{"formula": "GaIn2PAs2", "sg": "No. 119", "xc": "PET-OMat-S+D3(BJ) (machine-learned potential)", "enthalpy of formation [eV atom⁻¹]": -0.20}
{"formula": "alpha-Si3N4", "experiment": "volume = 10.49 Å³/atom (diffraction)", "xc": "GFN1-xTB (tight binding)", "atomic volume [Å³ per atom]": 11.4}
{"formula": "AlBN2", "sg": "No. 156", "case": "ε_biax = +3% in the (0001) plane", "xc": "DFT (r2SCAN)", "strain along the (0001) plane normal [%]": -0.762}
{"formula": "AlSbO4", "sg": "No. 20", "case": "1.5 GPa", "xc": "HSE06@PBE", "calculated bandgap [eV]": 4.40}
{"formula": "Ta2LiRbO6", "sg": "No. 146", "case": "at the lattice parameters of KLiTa2O6", "xc": "DFT-PBEsol", "mean nearest-neighbour distance [Å]": 2.021, "mean Rb-site bond distance (CN = 12) [Å]": 2.801}
{"formula": "PtHfSe4", "sg": "No. 12", "case": "at the lattice parameters of TiPtSe4", "xc": "DFT (LDA)", "calculated bandgap [eV]": 0.00}
{"formula": "AsSbSe2Te", "case": "free-standing 2D crystal", "xc": "DFT-PBEsol", "in-plane ⟨Y2D⟩ [N/m]": 66.43}
{"formula": "Ag4NaBr5", "sg": "No. 12", "case": "ε_biax = +1.6% in the (001) plane", "xc": "DFT-PBE", "lattice parameter a [Å]": 13.95, "cell length b [Å]": 4.244, "length of lattice vector c [Å]": 10.04, "density [g cm⁻³]": 5.520, "mean nearest-neighbour distance [Å]": 2.883, "minimum distance from Ag to its nearest neighbors [Å]": 2.857}
{"formula": "Hf2Ti2Si3Ge", "sg": "Pm", "xc": "SevenNet-l3i5 (machine-learned potential)", "enthalpy of formation [eV atom⁻¹]": -0.74}
{"formula": "NiFe3C", "sg": "No. 221", "xc": "DFT-PBEsol", "density [g cm⁻³]": 7.852, "mean nearest-neighbour distance [Å]": 2.000, "lattice parameter a [Å]": 3.693, "mean C-site bond distance (CN = 6) [Å]": 1.847}
{"formula": "zinc-blende ZnS", "case": "ε_biax = -2.4% in the (001) plane", "experiment": "unstrained ZnS (F-43m): volume = 19.78 Å³/atom (diffraction)", "xc": "Stillinger-Weber (force field)", "atomic volume [Å³ per atom]": 19.4}
{"formula": "Sr2TiNbO6", "sg": "P4/mmm", "xc": "SevenNet-l3i5 (machine-learned potential)", "remark": "without LO-TO splitting", "highest phonon wavenumber at q = 0 (without LO–TO splitting) [cm^-1]": 596}
{"formula": "CuAu2ClBr2", "sg": "No. 156", "xc": "r2SCAN+rVV10", "remark": "doubtful", "average DOS within approximately ±0.2 eV of the Fermi level [states/eV per atom]": 0.203}
{"formula": "AgMgP", "sg": "No. 62", "case": "ε_biax = -1.5% in the (001) plane", "xc": "hybrid DFT (HSE06)", "remark": "doubtful: the step to a band edge, which was taken from another method's bands, may not hold here", "calculated bandgap [eV]": 0.00}
{"formula": "ReWS4", "case": "free-standing 2D crystal", "xc": "DFT (r2SCAN)", "work function [eV]": 4.44}
{"formula": "TiNaKO3", "sg": "No. 15", "case": "+3% strain along [010], no Poisson relaxation", "xc": "DFT-PBEsol", "mean nearest-neighbour distance [Å]": 2.079, "minimum distance from Na to its nearest neighbors [Å]": 2.326, "d_max from Na to its first coordination shell [Å]": 2.386}
{"formula": "CrN", "sg": "I4/mmm", "case": "+1% uniaxial strain along [001]", "xc": "DFT-PBEsol", "average Poisson strain [%]": -0.128}
{"formula": "Pt4GeSi3", "sg": "No. 6", "case": "ε_biax = -2.4% in the (100) plane", "xc": "DFT (r2SCAN)", "d_max from Pt to its first coordination shell [Å]": 3.109, "strain along the (100) plane normal [%]": 2.750}
{"formula": "InAu4P", "sg": "No. 216", "case": "at the lattice parameters of Au4InAs", "xc": "DFT-PBEsol", "calculated bandgap [eV]": 0.00}
{"formula": "SnZn2GeO6", "sg": "No. 146", "xc": "MACE-MPA-0 (machine-learned potential)", "bulk modulus B [GPa]": 184}
{"formula": "GaScSi2O7", "sg": "No. 5", "xc": "hybrid DFT (HSE06)", "calculated direct band gap [eV]": 5.853}
{"formula": "TaWS2Se2", "sg": "P-6m2", "case": "+3% biaxial strain in the (0001) plane", "xc": "PBE+D3(BJ)", "atomic volume [Å³ per atom]": 20.3}
{"formula": "Ti4Si3Ge", "sg": "No. 10", "case": "ε_biax = +2% in the (100) plane", "xc": "PBEsol+SOC", "average DOS within approximately ±0.2 eV of the Fermi level [states/eV per atom]": 0.542}
{"formula": "ZnCaO2", "sg": "No. 156", "xc": "DFT-PBEsol", "enthalpy of formation [eV atom⁻¹]": -2.10}